Simulation summary

compound, space group, method, result, observed
In9HfLa2, "P4/mmm, tetragonal", r²SCAN, theoretical band gap 0.00 eV, -
Sn6TiF16, "C2/c, monoclinic", r2SCAN+rVV10, "electrons per atom (filled shells, F 2p) 5.6; band centre from the valence band top (filled shells, F 2p) -4.19 eV", -
CrMnCoSi, F-43m, r²SCAN, volume 11.2 Å³ per atom, -
Cs3Zr2P5S18, Cc, r2SCAN+rVV10, nearest neighbours (P–S) 1.96 Å; nearest neighbours (Zr–S) 2.58 Å; nearest neighbours (Cs–S) 3.50 Å, -
CdSO3, R-3, r²SCAN, gap slope with pressure 72.7 meV/GPa; theoretical gap slope with log volume -4.22 eV; theoretical least direct gap slope with log volume -4.98 eV; hydrostatic bulk modulus 58.0 GPa, -
SnIn5Mg4, "P4/mmm, tetragonal", r²SCAN, formation energy -0.08 eV per atom, -
MoKSbO5, "P21/c, monoclinic", r²SCAN, mean Bader charge (K) 0.89 e; mean Bader charge (Mo) 2.70 e; mean Bader charge (Sb) 2.00 e; mean Bader charge (O) -1.12 e, -
potassium hexafluoroiridate(V), "R-3, rhombohedral", r²SCAN, mean Bader basin volume (K) 19.3 Å³; mean Bader basin volume (Ir) 10.7 Å³; mean Bader basin volume (F) 14.4 Å³, -
AuMn2Hf3, "P4/mmm, tetragonal", r²SCAN, states at Fermi level with spin-orbit coupling 0.99 per eV per atom, -
PtRu2Zr3, "P4/mmm, tetragonal", r²SCAN, wavelength (dip in reflectance) 410 nm; reflectance (dip in reflectance) 43 %, -
Mo2FeLiO8, "P-1, triclinic", r2SCAN+U, "electrons per atom (filled shells, Fe 3d) 5.6; band centre from the valence band top (filled shells, Fe 3d) -5.53 eV; electrons per atom (filled shells, Mo 4d) 3.4; band centre from the valence band top (filled shells, Mo 4d) -3.78 eV; electrons per atom (filled shells, O 2p) 4.8; band centre from the valence band top (filled shells, O 2p) -2.26 eV", -
ZrMnTe3, "P21/m, monoclinic", HSE06, theoretical band gap 0.45 eV, -
yttrium hexaboride, "Pm-3m, cubic", r²SCAN, plasma frequency 5.90 eV; rms Fermi velocity 10.6 ×10⁵ m/s; resistivity times mean free path 15.7 ×10⁻¹⁶ Ω m², "plasma energy = 5.2 eV (by optical spectroscopy, on a single crystal)"
AuYGe, "P-62m, hexagonal", r²SCAN, wavelength (dip in reflectance) 540 nm; reflectance (dip in reflectance) 48 %, -
AuCu3-type UGe3, -, r²SCAN, reflectance (450 nm) 61 %; reflectance (550 nm) 63 %; reflectance (633 nm) 64 %; reflectance (650 nm) 64 %, -
NaBr3, Pnma, r2SCAN+SOC, valence spin splitting 0.00 meV; valence spin splitting coefficient α 0.00 eV Å; conduction spin splitting 0.00 meV; conduction spin splitting coefficient α 0.00 eV Å, -
AgCeCl5, "C2/c, monoclinic", r2SCAN+rVV10 shifted to the HSE06 gap, refractive index at 589 nm (at 51° from a) 2.15; refractive index at 589 nm (at 33° from c) 2.45; refractive index at 589 nm (along b) 2.56, -
NiCuSe2, "P-1, triclinic", r²SCAN, nearest neighbours (Ni–Se) 2.37 Å; nearest neighbours (Cu–Se) 2.46 Å, -
Ir7Pt, Fm-3m, r²SCAN, plasma frequency 8.96 eV; rms Fermi velocity 6.52 ×10⁵ m/s; resistivity times mean free path 4.20 ×10⁻¹⁶ Ω m², -
Ga4Ag5Ba2, "Fmmm, orthorhombic", r²SCAN, wavelength (dip in reflectance) 470 nm; reflectance (dip in reflectance) 54 %, -
Fe2LuB2, "I4/mmm, tetragonal", r²SCAN, colour CIELAB (L*) 79; colour CIELAB (a*) -2; colour CIELAB (b*) 4; colour CIELAB (C*) 4, -
chromium titanium aluminium carbide, "P63/mmc, hexagonal", r²SCAN, elastic constant (C11) 353 GPa; elastic constant (C12) 64.2 GPa; elastic constant (C13) 82.4 GPa; elastic constant (C33) 339 GPa; elastic constant (C44) 132 GPa, -
UKCsSe4, "Cmcm, orthorhombic", r2SCAN+rVV10, nearest neighbours (U–Se) 2.58 Å; nearest neighbours (Cs–Se) 3.48 Å; nearest neighbours (K–Se) 3.51 Å, -
Pt5ZnBi, P4/mmm, r²SCAN, reflectance (450 nm) 65 %; reflectance (550 nm) 68 %; reflectance (633 nm) 68 %; reflectance (650 nm) 67 %, -